DFT results

Task: estimate the HSE06 result for cubic LiPdAl2 (space group Fm-3m).
Answer: N(E) within ~0.2 eV of EF 0.192 states/eV per atom and Fermi-surface average of vF 12.53 10⁵ m/s

Q: What does MS1 give for orthorhombic HfNb2Mo3 (space group Amm2) (on the lattice of TiNb2Mo3)?
A: The N(E) within ~0.2 eV of EF is 0.851 states/eV per atom.

Task: estimate the HSE12s result for hexagonal LaAg2Al3 (space group P6/mmm).
Answer: lowest zone-center optical phonon frequency (negative if imaginary) 89.28 cm⁻¹

Q: What does PBE0 give for orthorhombic Na2AgCl3 (space group Immm) (-2% biaxial strain in the (001) plane)?
A: The mean atomic volume is 21.8 A^3/atom.

Task: estimate the LDA result for tetragonal ordered Mg0.5Cd0.25Zn0.25Te (space group P-4m2) (at 1.5 GPa).
Answer: computed electronic band gap 1.55 eV

Task: estimate the vdW-DF-cx result for Ga2AlN3 (space group Imm2) (-1% biaxial strain in the (001) plane).
Answer: computed electronic band gap 2.61 eV
In experiments on Ga2AlN3 (alloy, P63mc), the band gap is 4.09 eV (film, photoluminescence peak).

Task: estimate the PBEsol result for trigonal SnGe6C (space group P3m1) (remark: without LO-TO splitting).
Answer: highest-frequency Γ mode without LO–TO splitting 585 cm⁻¹

Q: What does PBEsol give for monoclinic Na3Ag2F4Br (space group Cm) (remark: doubtful: the cell and its end members may not have kept one structure)?
A: The energy relative to the composition-weighted average of Ag5F4Br and Na5F4Br in their I4/m forms is 5.626 meV/atom.

Q: What does r2SCAN give for rock-salt HfN (space group Fm-3m) (+1% biaxial strain in the (111) plane)?
A: The electrical resistivity at 300 K is 16.6 μΩ·cm.
When unstrained HfN (NaCl type, Fm-3m) is measured, the resistivity is 32 μΩ cm.

Q: What does PBEsol give for tetragonal MgCu2HfTe4 (space group I-42m) (-1% biaxial strain in the (001) plane) (remark: doubtful)?
A: The one-third of the trace of the high-frequency dielectric tensor is 10.32 and the zero-frequency electronic refractive index (directional average) is 3.212.

Task: estimate the r2SCAN+D3(BJ) result for orthorhombic B2NP (space group Pmc21).
Answer: enthalpy of formation -0.47 eV/atom

Task: estimate the r2SCAN result for tetragonal Ba3Sc2Cu2O5Se2 (space group I4/mmm).
Answer: hole effective mass (harmonic mean over directions) 0.967 m_0

Q: What does HSE06 give for triclinic Bi4O7 (space group P-1) (+1.5% biaxial strain in the (100) plane)?
A: The computed minimum direct energy gap is 2.421 eV.
Experiment gives unstrained Bi4O7 (P-1) a band gap of 1.89 eV (optical gap quoted from earlier work).

Q: What does HSE06 give for tetragonal Fe2Cu3 (space group I4/mmm)?
A: The mean atomic volume is 12.5 A^3/atom.

Task: estimate the HSE06 result for tetragonal Cs2AuCl (space group P4/mmm).
Answer: enthalpy of formation -1.14 eV/atom

Q: What does PET-OMat-S (machine-learned potential) give for trigonal dititanium nitride (space group P-3m1)?
A: The mean atomic volume is 12.5 A^3/atom.
In experiments on Ti2N (I41/amd), the volume is 12.58 Å³/atom (diffraction).